Computed values

[CHGNet 0.3.0 (machine-learned potential)] tetragonal rutile SnO₂: elastic constant C44 = 54.08 GPa, Poisson's ratio (Hill average) = 0.334; vs expt.: C44 = 103.7 GPa (single crystal), Poisson's ratio = 0.29 (298 K)
[PET-MAD-S 1.6 (machine-learned potential)] orthorhombic AgGaOS (Pmm2, orthorhombic), (010)-plane biaxial strain: -3.6%: energy relative to the unstrained cell = 24.05 meV/atom, mean in-plane stress, positive in tension = -6.375 GPa
[SevenNet-l3i5 (machine-learned potential)] orthorhombic WRe (Cmmm, orthorhombic), (100)-plane biaxial strain: +1%: lowest optical phonon at the zone centre (negative if imaginary) = 54.21 cm⁻¹
[GLLB-SC] trigonal K₂PtC₂ (P3̄m1, trigonal), (0001)-plane biaxial strain: -2%: calculated band gap = 2.52 eV
[PET-OMat-S (machine-learned potential)] monoclinic Hf₅NbN₆ (C2/m, monoclinic): formation energy = -1.69 eV per atom
[HSE06] rhombohedral BaTiO₃ (R3m, rhombohedral): calculated band gap = 4.10 eV; vs expt.: BaTiO3 (P4mm): band gap = 3.3 eV (n-type)
[PBEsol0] orthorhombic PbAs₂S₄ (Pnma, orthorhombic), (010)-plane biaxial strain: +1.5%, cell clamped out of plane: calculated smallest direct gap = 2.249 eV
[PBE] orthorhombic NdTi₂Co₁₀ (Immm, orthorhombic): volume = 12.9 Å³ per atom
[PBEsol] Ba2Mn2Sb2O (P63/mmc), +2% biaxial strain in the (0001) plane: volume = 26.8 Å³ per atom; vs expt.: unstrained Ba2Mn2Sb2O (P63/mmc): volume = 27.50 Å³/atom (diffraction)
[r2SCANh] monoclinic BiMnS₃ (C2/m, monoclinic), (010)-plane biaxial strain: +2.25%: magnetic moment = 0.00 μB per atom
[HSEsol] cubic HfO2 (Fm-3m): calculated band gap = 5.36 eV; vs expt.: HfO2 (monoclinic, P21/c): band gap = 6.0 eV (approximate)
[PBE] monoclinic ordered TaW₀.₅Mo₁.₅C₃ (Cm, monoclinic), +4.5% [001] uniaxial strain, lateral dimensions fixed: density of states within about 0.4 eV of the Fermi level = 0.444 states/eV per atom, energy relative to the unstrained cell = 25.30 meV/atom, uniaxial stress, positive in tension = 16.12 GPa
[PBEsol] PbTiO3 (Pm-3m), at 5 GPa: Poisson's ratio (Hill average) = 0.285, longitudinal speed of sound in a polycrystal = 6.434 km/s, transverse speed of sound in a polycrystal = 3.527 km/s, elastic Debye temperature = 515.1 K; vs expt.: PbTiO3 (phase not stated) at ambient pressure: Poisson's ratio = 0.2 (approximate, ceramic with PbTiO3 main phase); PbTiO3 (P4mm) at ambient pressure: Debye temperature = 337 K (polycrystal, calorimetric, specific heat)
[GW (G₀W₀@PBEsol)] cubic PbSe (F4̄3m, cubic): calculated band gap = 0.93 eV; vs expt.: PbSe (Fm-3m): band gap = 0.28 eV (300 K)
[PBEsol] LaMn4Al8 (I4/mmm), -0.75% biaxial strain in the (001) plane: magnetic moment = 0.65 μB per atom
[PBEsol] tetragonal PbSnSeTe (P4/mmm, tetragonal), [110] axis strained uniaxially by +1%: energy relative to the unstrained cell = 1.172 meV/atom, uniaxial stress, positive in tension = 1.247 GPa
[PET-MAD-S 1.6 (machine-learned potential)] cubic Sc2O3 (Ia-3): volume = 11.9 Å³ per atom; vs expt.: volume = 11.80 Å³/atom (diffraction)
[r²SCAN] V2SbTe2 (P63/mmc): density of states within about 0.2 eV of the Fermi level = 0.526 states/eV per atom, spin polarisation near the Fermi level = 76.86 %, largest spin moment on one atom = 1.776 μB
[PBE] orthorhombic GaAl₂Sb₂As (Imm2, orthorhombic) (remark: without LO-TO splitting): highest zone-center phonon = 334 cm⁻¹
[WC] hexagonal Cr₃Fe₃Sn₂ (P6̄m2, hexagonal): density of states within about 0.2 eV of the Fermi level = 0.716 states/eV per atom, spin polarisation near the Fermi level = 19.71 %, largest spin moment on one atom = 2.186 μB
[PBE] orthorhombic ordered Hf₀.₅Zr₀.₅N (Pmmn, orthorhombic): density of states within about 0.2 eV of the Fermi level = 0.266 states/eV per atom
[rev-vdW-DF2] monoclinic GeBr₄ (P2₁/c, monoclinic), (001)-plane biaxial strain: +4.5%: energy relative to the unstrained cell = 4.926 meV/atom, mean in-plane stress, positive in tension = 0.441 GPa
[r²SCAN] rhombohedral ScAl₃O₆ (R3̄, rhombohedral): static dielectric constant = 11.7
[LDA] monoclinic Sr₂HfRuO₆ (C2/m, monoclinic): magnetic moment = 0.20 μB per atom